Calculated properties

compound & space group & system & functional & remark & result & lab value \\
\hline
hexagonal BaCoO3 & - & (0001) in-plane biaxial strain of +1% & DFT-PBEsol & - & magnetic moment 0.20 μB per atom & - \\
W2Co3Ag & R-3m & - & MACE-MPA-0 (machine-learned potential) & - & c44 89.99 GPa; Poisson's ratio (Hill) 0.323; longitudinal sound velocity v_l (polycrystalline) 5.160 km/s; speed of sound (shear waves, polycrystal) 2.639 km/s; elastic-constant Debye temperature T_D 371.3 K & - \\
HfSi2 & P6422 & - & PET-OMat-S (machine-learned potential) & - & c44 62.93 GPa & - \\
InGa2P2As & Imm2 & -2.4% strain applied along the [100] axis & DFT-PBEsol & - & volume per atom 22.3 Å^3/atom & - \\
In2GaAl3N6 & Cm & (001) in-plane biaxial strain of -2.4% & DFT-PBE & - & conduction-band effective mass 0.20 m_0 & - \\
ordered SnS1.25Se0.75 & Cm & - & PBE+D3(BJ) & - & density ρ 5.097 g cm⁻³; ⟨d_NN⟩ 2.624 Å; unit cell dimension a 24.42 Å; b-axis length 3.733 Å; lattice constant c 6.462 Å; interaxial angle β in the conventional cell 105.3 degrees & - \\
cubic double perovskite Ba2YNbO6 & - & - & HSE06@PBE & - & calculated E_gap 4.83 eV & band gap 3.8 eV (powder, diffuse reflectance) \\
CdZn2O3 & P3m1 & - & DFT-PBE & - & unit cell dimension a 3.368 Å; lattice constant c 8.444 Å; density ρ 5.830 g cm⁻³; ⟨d_NN⟩ 2.024 Å & - \\
bronze-phase TiO2 & - & (001) in-plane biaxial strain of -0.8% & DFT-PBE & - & volume per atom 12.1 Å^3/atom & unstrained TiO2 (P42/mnm): volume 10.39 Å³/atom (diffraction) \\
Au2Pb & Fd-3m & +1.2% biaxial strain in the (110) plane & SCAN & - & strain energy per atom 1.887 meV/atom; average in-plane stress (tensile positive) 1.269 GPa & - \\
wurtz-stannite Li2CdSnS4 & - & biaxially strained by +3.6% in the (001) plane, cell otherwise fixed & DFT-r2SCAN & - & strain energy per atom 16.09 meV/atom; average in-plane stress (tensile positive) 2.880 GPa & - \\
cubic MoO3 & - & - & PET-MAD-S 1.6 (machine-learned potential) & without LO-TO splitting & highest-frequency Γ mode without LO–TO splitting 526 cm-1 & MoO3 (alpha, orthorhombic layered, Pnma): highest zone-centre phonon 992 cm⁻¹ (300 K, micro-Raman) \\
HfSiO & P4/nmm & - & LDA (VWN) & - & calculated E_gap 0.00 eV & - \\
Sr4MgV3O12 & P1 & - & PBE+U & - & magnetic moment 0.05 μB per atom & - \\
Na3PAs2I2 & Fmm2 & - & DFT-PBEsol & doubtful & conduction-band effective mass 1.30 m_0 & - \\
CdMg3O4 & Cm & - & DFT-PBE & doubtful & m_h* (harmonic average over directions) 2.342 m_0 & - \\
epsilon-Mn4N & - & - & WC & doubtful & magnetic moment 0.25 μB per atom & saturation moment per atom 0.228 μB (powder, 77 K, Faraday balance) \\
ordered Hf0.75Ti0.25Si & Cmmm & - & AM05 & - & volume per atom 17.9 Å^3/atom & - \\
CoPtCu2 & Pmmm & - & MACE-MPA-0 (machine-learned potential) & - & lowest ω_opt(Γ) (< 0 if imaginary) 86.65 cm-1 & - \\
wurtzite ZnS & P63mc & - & RPBE+U & - & lowest ω_opt(Γ) (< 0 if imaginary) 71.34 cm-1; average high-frequency dielectric constant 5.306 & ZnS (zincblende, F-43m): electronic permittivity 5.14 \\
ZrRuN2 & P-6m2 & on the lattice of ZrTiN2 & TPSS & doubtful & average v_F 2.576 10⁵ m/s & - \\
WSe3 & Pm-3m & - & PET-MAD-S 1.6 (machine-learned potential) & - & volume per atom 29.2 Å^3/atom & - \\
Mn2AsP2 & P63/mmc & (11-20) in-plane biaxial strain of +2.25% & r2SCAN+rVV10 & - & calculated E_gap 0.00 eV & - \\
VNb2CN2 & Immm & - & DFT (LDA) & doubtful & calculated E_gap 0.00 eV & - \\